Calculated properties

crystal; symmetry; case; functional; remark; result; experiment
SnPbZrTiO6; Pmm2; -; DFT (PBEsol); -; mean interatomic distance between tin and its 8 nearest neighbouring atoms 2.630 Å; -
Mo2S2SeTe; P3m1; -; DFT-LDA; -; "calculated max. energy gap near EF 0.207 eV; calculated E_LUMO − E_HOMO 0.207 eV"; -
proustite Ag3AsS3; -; substitutional Pb on the As site (Pb_As), sublattice concentration 1/4; MACE-MPA-0 (machine-learned potential); -; substitution energy -0.4 eV; -
IrSi; -; slab model of the (100) surface, film thickness ~8 Å; r2SCAN meta-GGA; -; density of electronic states g(E) within roughly 0.2 eV on either side of the Fermi level 0.552 states/eV per atom; -
Ge4S7Se; R3m; neutral Ge vacancy (V_Ge) (next to 6 S), 24 atoms per supercell, pure elements as reference; PBE+D3(BJ); doubtful: it includes the strain energy of another functional's geometry; E_f 4.3 eV; -
HfTiSi2; R-3m; (11-20) surface, 3.8 Å film; DFT (PBEsol); -; work function Φ 4.5 eV; -
Ta3Al5; P4/mmm; neutral Al vacancy (next to 8 Al and 4 Ta), 32-atom cell, Ta-rich; DFT (PBEsol); -; E_f 1.2 eV; -
ZnGeO3 ilmenite; -; substitutional Ga on the Ge site (Ga_Ge), with 25% gallium; HSE06 hybrid DFT; -; "calculated max. energy gap near EF 3.473 eV; calculated E_LUMO − E_HOMO 0.000 eV; net magnetic moment of the simulation cell (spin only) 1 μB; maximum local spin moment 0.165 μB"; -
MoSeTe; Pmn21; 2D form, 2 ML; r2SCAN+D3(BJ); -; cleavage energy Ecl 0.4 J m⁻²; -
Zr2SSe2Te; P3m1; -; optB88-vdW; -; density of electronic states g(E) within roughly 0.4 eV on either side of the Fermi level 0.457 states/eV per atom; -
monoclinic InSe; -; -; LAK; doubtful: it includes the strain energy of another functional's geometry; formation enthalpy -0.6 eV atom⁻¹; InSe (R3m): formation enthalpy -118 kJ/mol (powder, 298 K, standard enthalpy from Barin's thermochemical tables)
Pt4Se5S3; -; sheet; HSE06@PBE; -; calculated electronic band gap 2.1 eV; -
Al3In; R-3m; under -1.5% of biaxial strain in the (111) plane; r2SCAN meta-GGA; -; density of electronic states g(E) within roughly 0.4 eV on either side of the Fermi level 0.415 states/eV per atom; -
HfZrGe2O8; I-4; -; DFT (PBEsol); -; formation enthalpy -2.7 eV atom⁻¹; -
LiAgH3(11-20) slab; R3c; 7.5 Å slab; DFT (PBE); -; "vertical distance between the film's topmost and bottommost nuclei 6.999 Å; shortest interatomic contact 1.694 Å"; -
FeCoNi; I4mm; -; EAM (force field); -; elastic constant C44 109.4 GPa; -
CuPt-type InGaP2; -; -; r2SCAN meta-GGA; -; "elastic constant C44 38.12 GPa; VRH Poisson's ratio 0.262; aggregate compressional wave velocity VP 5.455 km/s; S-wave velocity of the polycrystalline material 3.099 km/s; Debye temperature from elastic constants 360.7 K"; -
NbO; Pm-3m; substitutional Sb on the Nb site (Sb_Nb), with 8.33% antimony; DFT (PBE); -; density of electronic states g(E) within roughly 0.4 eV on either side of the Fermi level 0.387 states/eV per atom; -
KRbSn2O3; R-3m; -; SevenNet-0+D3(BJ) (machine-learned potential); doubtful: the cell and its end members may not have kept one structure; excess enthalpy over a mechanical mixture of R-3m Rb2Sn2O3 and R-3m K2Sn2O3 5.207 meV atom⁻¹; -
SnHfO3; R-3; 2D form, layer count 1; DFT-LDA; -; electron affinity (EA) 2.3 eV; -
Ag(11-20) slab; R-3m; 4.3 Å slab; LDA (VWN); doubtful: it includes the strain energy of another functional's geometry; surface energy σ 1.4 J m⁻²; Ag (Fm-3m): mean surface energy 1.12 J/m² (at the melting point)
Cs3RbCl4; Im-3m; -; r2SCAN meta-GGA; -; calculated electronic band gap 5.8 eV; -
FeNi3B2; Fmm2; -; DFT (PBEsol); not the ground state; "density of electronic states g(E) within roughly 0.2 eV on either side of the Fermi level 0.788 states/eV per atom; spin polarization ratio near the Fermi energy -25.98 %; maximum local spin moment 1.629 μB"; -
In3P2As(100) slab; Imm2; 8.4 Å slab; DFT (PBEsol); -; surface energy σ 0.6 J m⁻²; -